Computed values

- trigonal Bi2 Cl3 Cs3 I6 in P-3m1: BEEF-vdW lattice parameter a 8.526 angstrom, c-axis length 10.404 angstrom; vs experiment: a = 8.244, c = 10.034 Å (trigonal layered <111> halide perovskite, 300 K, synchrotron powder XRD refinement)
- higher manganese silicide Mn15Si26: HSEsol m_spin(Mn) 2.71 Bohr magnetons
- orthorhombic N8 Si5 Sr2 in Pmn21: r2SCANh heat of formation -1.41 eV/atom
- SiB6 in Pm-3m: MS2 lattice parameter a 4.111 angstrom; vs experiment: a = 4.13 Å (diffraction)